crystal	symmetry	case	theory	remark	result	lab value
rhombohedral KAgF₂	R-3m, #166	-	HSE06	-	calculated bandgap energy 4.07 eV	-
orthorhombic ordered Ga₀.₇₅Al₀.₂₅N	Amm2, #38	uniaxially strained by +3% along [001], zero transverse strain	DD-PBE0	-	calculated lowest direct bandgap 3.328 eV	Ga0.75Al0.25N (alloy, P63mc): band gap 3.95 eV (film, 106 nm, 300 K, spectroscopic ellipsometry)
tetragonal ScPdCuGe₂	I-4m2, #119	-	HSE06	-	enthalpy of formation -0.62 eV/atom	-
cubic MgPdCuGe	F-43m, #216	-	SCAN	-	calculated bandgap energy 0.00 eV	-
cubic PdPt₃Al₈	Pm-3m, #221	-	PBEsol	-	enthalpy of formation -0.82 eV/atom	-
tetragonal MoSnS₄	I-4, #82	-	PBEsol+DMFT	-	largest long-lived d-shell local moment in the paramagnetic state 0.000 μB; max. d-shell μ_inst 1.740 μB	-
Hf2GaC	R-3m	on the lattice of Ti2GaC	PBEsol	-	electron-phonon resistivity at 300 K 13.1 μΩ·cm	-
RbLiBr2	Immm	-	PBEsol	without LO-TO splitting	ω_max(Γ) 371 cm⁻¹	-
rhombohedral CdGaSbS	R3m, #160	-	optB88-vdW	-	calculated bandgap energy 0.00 eV	-
monoclinic Cs₅F₄I	C2/m, #12	-	PBEsol	-	total (electronic + ionic) dielectric constant 8.9	-
Ga2Al2PAs3	Fmm2	+1.5% biaxial strain in the (001) plane	r2SCAN	-	lowest optical phonon frequency at Γ (imaginary shown as negative) 99.00 cm⁻¹; average high-frequency dielectric constant 9.499; direction-averaged n(0) 3.082	-
rhombohedral CaAgSeI	R-3m, #166	-	r2SCAN+rVV10	-	average volume per atom 29.0 Å3/atom	-
orthorhombic SrO₂	Cmcm, #63	biaxially strained by +2% in the (001) plane	r2SCAN	-	total energy per atom referenced to zero strain 5.436 meV atom⁻¹; half-trace of the in-plane stress tensor (compression negative) 2.355 GPa	-
monoclinic MnCo₂Ni₂	C2/m, #12	-	PBEsol	-	net magnetization 1.16 μ_B/atom	-
orthorhombic ordered Ga₀.₇₅Al₀.₂₅P₀.₅Sb₀.₅	Cmm2, #35	-	rVV10+SOC	-	enthalpy of formation -0.24 eV/atom	-
tetragonal KBaSrLa₃Ca₆	I4mm, #107	-	HISS	-	average volume per atom 48.3 Å3/atom	-